First-principles data

1. RhSi (rhodium monosilicide) (space group P2_1/c): GGA-PBE density of states within about 0.2 eV of the Fermi level 0.094 states/eV per atom
2. Ru4Co (space group R-3m): GGA-PBEsol density of states within about 0.2 eV of the Fermi level 1.300 states/eV per atom, spin polarisation near the Fermi level -6.22 %, largest spin moment on one atom 1.394 μB
3. Sn3SiGe4 (space group Cm), uniaxial strain ∥ [010]: -2.25%: DFT-LDA density of states within about 0.2 eV of the Fermi level 0.120 states/eV per atom
4. B2 rhodium aluminide: r²SCAN density of states within about 0.2 eV of the Fermi level 0.242 states/eV per atom, mean Fermi velocity 6.126 10⁵ m/s, melting point 2667 K [measured: melting point = 2333 K (phase-diagram study by thermal analysis)]
5. BaAg2In (space group R-3m): GGA-PBEsol density of states within about 0.2 eV of the Fermi level 0.624 states/eV per atom, mean Fermi velocity 5.066 10⁵ m/s
6. AgCu2Sn (space group Pm), uniaxial strain ∥ [001]: +3.6%: r²SCAN density of states within about 0.2 eV of the Fermi level 0.223 states/eV per atom, uniaxial stress, positive in tension 1.832 GPa
7. BaSrIrO4 (space group I4mm), +2.4% biaxial strain in the (001) plane: r²SCAN density of states within about 0.2 eV of the Fermi level 0.567 states/eV per atom, energy relative to the unstrained cell 15.84 meV/atom, mean in-plane stress, positive in tension 6.769 GPa
8. MoReS3Te (space group P3m1), at 1 GPa: PBE+D3(BJ) density of states within about 0.2 eV of the Fermi level 0.479 states/eV per atom, spin polarisation near the Fermi level 7.93 %, largest spin moment on one atom 0.309 μB
9. Cu2GePBi (space group P4mm): GGA-PBE density of states within about 0.2 eV of the Fermi level 0.338 states/eV per atom
10. SnGe (space group R-3m), biaxial ε∥ = +1%, (0001) plane: GGA-PBEsol density of states within about 0.2 eV of the Fermi level 0.189 states/eV per atom, mean Fermi velocity 5.214 10⁵ m/s, energy relative to the unstrained cell 1.559 meV/atom, mean in-plane stress, positive in tension 0.898 GPa
11. Hf4PtSi3 (space group Pm): WC density of states within about 0.2 eV of the Fermi level 0.585 states/eV per atom
12. NbMoSe2Te2 (space group P-6m2): LAK density of states within about 0.2 eV of the Fermi level 0.777 states/eV per atom
13. TaW2Mo2 (space group Fmm2), +1.5% shear strain between [001] and [100]: GGA-PBE density of states within about 0.2 eV of the Fermi level 0.463 states/eV per atom, energy relative to the unstrained cell 1.249 meV/atom, shear stress 1.622 GPa
14. La2FeO4 (space group I4/mmm): GGA-PBEsol density of states within about 0.2 eV of the Fermi level 0.327 states/eV per atom, spin polarisation near the Fermi level -41.01 %, largest spin moment on one atom 2.563 μB
15. Nb2Mo2CN3 (space group P2/m), uniaxial strain ∥ [010]: +2%: GGA-PBEsol density of states within about 0.2 eV of the Fermi level 0.268 states/eV per atom, energy relative to the unstrained cell 6.689 meV/atom, uniaxial stress, positive in tension 10.30 GPa
16. MoWO5 (space group I4mm), in the unit cell of TiWO5: GGA-PBE density of states within about 0.2 eV of the Fermi level 0.391 states/eV per atom
17. SnTe (space group P63/mmc), started as NiAs type: DFT-LDA density of states within about 0.2 eV of the Fermi level 0.208 states/eV per atom, mean Fermi velocity 7.089 10⁵ m/s, energy relative to the rocksalt structure 61.18 meV/atom, shear modulus (Hill average) 21.24 GPa, Young's modulus (Hill average) 55.13 GPa, Poisson's ratio (Hill average) 0.298 [measured: SnTe (Fm-3m): shear modulus = 20.8 GPa (isotropic average of measured elastic constants), Young's modulus = 51.2 GPa (ultrasonic pulse echo), Poisson's ratio = 0.3 (ultrasonic pulse echo)]
18. InNbP2I2 (space group P2/m): GGA-PBE density of states within about 0.2 eV of the Fermi level 0.533 states/eV per atom
19. AuAg3In (space group R3m): rSCAN (remark: doubtful) density of states within about 0.2 eV of the Fermi level 0.316 states/eV per atom
20. Zr2PbO3 (space group P-6m2), at 6 GPa: GGA-PBE density of states within about 0.2 eV of the Fermi level 0.490 states/eV per atom
21. Bi2RuFeO6 (space group Cm): GGA-PBE density of states within about 0.2 eV of the Fermi level 0.535 states/eV per atom, spin polarisation near the Fermi level -71.76 %, largest spin moment on one atom 3.743 μB
22. Li3Cu3PAs (space group P3m1), +1% uniaxial strain along [1-100]: RPBE density of states within about 0.2 eV of the Fermi level 0.058 states/eV per atom
23. gamma''-iron mononitride, (001) biaxial strain, ε∥ = +1.5%, ε⊥ = 0: GGA-PBE density of states within about 0.2 eV of the Fermi level 0.675 states/eV per atom, mean Fermi velocity 3.562 10⁵ m/s, energy relative to the unstrained cell 7.339 meV/atom, mean in-plane stress, positive in tension 8.143 GPa
24. TiTaC2 (space group Pmmn): r²SCAN+SOC density of states within about 0.2 eV of the Fermi level 0.284 states/eV per atom
25. Fe2PtNi (space group Pmm2), biaxial ε∥ = -1%, (010) plane: r²SCAN density of states within about 0.2 eV of the Fermi level 0.777 states/eV per atom, mean Fermi velocity 3.338 10⁵ m/s, spin polarisation near the Fermi level -64.68 %, largest spin moment on one atom 3.013 μB
26. Mg4TlSb (space group R-3m): GGA-PBEsol density of states within about 0.2 eV of the Fermi level 0.229 states/eV per atom
27. Ta2TiC3 (space group P-3m1), uniaxial strain ∥ [0001]: -1.5%: GGA-PBEsol density of states within about 0.2 eV of the Fermi level 0.314 states/eV per atom, energy relative to the unstrained cell 3.717 meV/atom, uniaxial stress, positive in tension -7.241 GPa
28. Ta2NbN3 (space group P-6): revPBE density of states within about 0.2 eV of the Fermi level 0.103 states/eV per atom
29. TiN (titanium(III) nitride) (space group Fm-3m), in the unit cell of HfN: GGA-PBE density of states within about 0.2 eV of the Fermi level 0.546 states/eV per atom, mean Fermi velocity 5.776 10⁵ m/s
30. Fe2GaAs (space group P2_1): DFT-LDA density of states within about 0.2 eV of the Fermi level 1.115 states/eV per atom
31. Ni3Cu5 (space group P2/m), biaxial ε∥ = +0.75%, (010) plane: revPBE (remark: doubtful) density of states within about 0.2 eV of the Fermi level 0.923 states/eV per atom
32. TiWCu4 (space group F-43m): GGA-PBE density of states within about 0.2 eV of the Fermi level 1.166 states/eV per atom, spin polarisation near the Fermi level -5.32 %, largest spin moment on one atom 0.650 μB